DFT results

At the GFN1-xTB (tight binding) level, NbW8 (I4/mmm, tetragonal) (ε_biax = -1.5% in the (001) plane) shows a V/N of 16.5 Å^3/atom. At the PET-OMAD-S (machine-learned potential) level, MoAl (Pmma, orthorhombic) shows a V/N of 14.9 Å^3/atom. At the PBEsol level, Ta2W7 (P-3m1, trigonal) shows a V/N of 16.0 Å^3/atom. At the PBEsol level, Hf3TiO8 (R-3m) (at 8 GPa) shows a V/N of 9.9 Å^3/atom. According to PBEsol, HfZr6In (Cmmm) (Cmmm order) (remark: doubtful: it relaxed to a cell whose proportions differ from the given one's by over 8%) has a V/N of 21.9 Å^3/atom. According to PBEsol, ordered CeCuAl0.5Ga2.5 (Amm2, orthorhombic) has a V/N of 17.9 Å^3/atom. At the LDA level, BaSrCaLaTe4 (P2/m) shows a V/N of 33.9 Å^3/atom. At the vdW-DF3-opt2 level, SrCuSF (P4/nmm, tetragonal) shows a V/N of 16.6 Å^3/atom. In the lab, it shows a volume of 16.94 Å³/atom (diffraction). According to r2SCAN, SbAlPAs (Cm, monoclinic) has a V/N of 24.3 Å^3/atom. According to HSE06, CuInBr4 (I-4, tetragonal) (remark: doubtful: two programs disagree under PBEsol) has a V/N of 35.1 Å^3/atom. According to PBEsol, Y2Mn2Ga2B (C2/m, monoclinic) (ε_biax = -1% in the (100) plane) has a V/N of 16.0 Å^3/atom. At the r2SCAN+rVV10 level, TaSn4S6Se4 (P3m1) shows a V/N of 23.6 Å^3/atom. At the r2SCAN level, B4N3P (Amm2) shows a V/N of 7.3 Å^3/atom. According to HSE06+D3, ordered In0.75Ga0.25Se0.75S0.25 (Cm, monoclinic) (ε_biax = -2% in the (100) plane) has a V/N of 27.3 Å^3/atom. According to PET-OMAD-S (machine-learned potential), YNiAl3 (Pnma) (-0.75% uniaxial strain along [010]) has a V/N of 17.0 Å^3/atom. According to SG4, ordered SnS0.25Se0.5Te0.25 (P4/mmm, tetragonal) has a V/N of 26.6 Å^3/atom. At the PBEsol level, Hf2Ti2BiSb (I4mm, tetragonal) shows a V/N of 20.2 Å^3/atom. According to HSE06, Mg4PdCu2 (R-3m, rhombohedral) has a V/N of 17.6 Å^3/atom. According to PBEsol, RbPbTe2 (I4/mcm, tetragonal) has a V/N of 35.9 Å^3/atom. At the PBEsol level, Zn2SiSe4 (I-42d) shows a V/N of 22.6 Å^3/atom. According to PBEsol, tetragonal SrZrO3 has a V/N of 13.7 Å^3/atom. In experiments on SrZrO3 (Pnma), the volume is 13.79 Å³/atom (diffraction). According to LDA, Ni2AuCuIn2 (P-6m2, hexagonal) has a V/N of 14.9 Å^3/atom. According to PBEsol, BaCaNH (P63mc, hexagonal) has a V/N of 18.7 Å^3/atom. According to r2SCAN, TeO2 (Ima2, orthorhombic) has a V/N of 16.8 Å^3/atom. When TeO2 (P41212) is measured, the volume is 14.66 Å³/atom (diffraction).